Computed values

MACE-MPA-0 (machine-learned potential) gives HfTiNbN₃ (I4mm) a volume of 10.9 Å³ per atom. PBEsol gives KCuVN₂ (P-4m2) ((001) in-plane biaxial strain of -1.5%) a volume of 14.6 Å³ per atom. PBE+U predicts that Ba₂CoB₂O₆ (C2/m) has a volume of 13.0 Å³ per atom. In experiments on unstrained InP (zinc blende (B3), F-43m), the highest zone-centre phonon is 306.9 cm⁻¹ (confocal micro-Raman). PET-MAD-S 1.6+D3(BJ) (machine-learned potential) predicts that zinc-blende InP (+2% [111] uniaxial strain, lateral dimensions fixed) (remark: without LO-TO splitting) has a top optical phonon of 291 cm⁻¹. LDA gives SbFeO₃ (R3m) (+3% uniaxial deformation along [1-100]) a volume of 11.3 Å³ per atom. PET-OMat-S (machine-learned potential) predicts that Ru₅Rh (C2/m) ((001) in-plane biaxial strain of +0.8%) has a volume of 14.0 Å³ per atom. PBEsol predicts that La4Zr3O12 (R-3) (+0.5% biaxial strain in the (0001) plane) has a hole mass (harmonic mean over directions) of 1.087 m_e, an energy relative to the unstrained cell of 0.687 meV/atom and a mean in-plane stress, positive in tension of 1.721 GPa. In experiments on HfSiO4 (amorphous) at ambient pressure, the band gap is 6.0 eV. vdW-DF-cx predicts that HfSiO₄ (C2) (at p = 3 GPa) has a calculated band gap of 5.03 eV.